Computed values

Compound	Symmetry	experimental value	Theory	Atomic volume [A^3/atom]
K2Cd2SSe2	C2/m	-	PBEsol	29.1
ZnPdF6	R-3, #148	volume = 12.10 Å³/atom (diffraction)	PBEsol	12.3
NbSiSb	P4/nmm, #129	-	r2SCAN	18.3
CrTaGe	P-62m, #189	-	MACE-MPA-0 (machine-learned potential)	14.8
GaInP2	Cmmm, #65	-	HSE06	24.1
Sc6Te2Se	C2/m, #12	-	PET-MAD-S 1.6 (machine-learned potential)	22.8
PtAu3	I4/mmm	-	EAM (force field)	17.2
Pt4Pd2Mg2B	I4/mmm, #139	-	PET-OMat-S (machine-learned potential)	14.9
In3YZn2Ge2N8	C2, #5	-	r2SCAN	13.7
Ga8NAs7	R3	-	PET-OMat-S (machine-learned potential)	20.3
LuOBr	R-3m, #166	LuOBr (P4/nmm): volume = 19.73 Å³/atom (293 K, diffraction)	r2SCAN+D4	20.0
W2P3	C2/m, #12	-	r2SCAN	15.6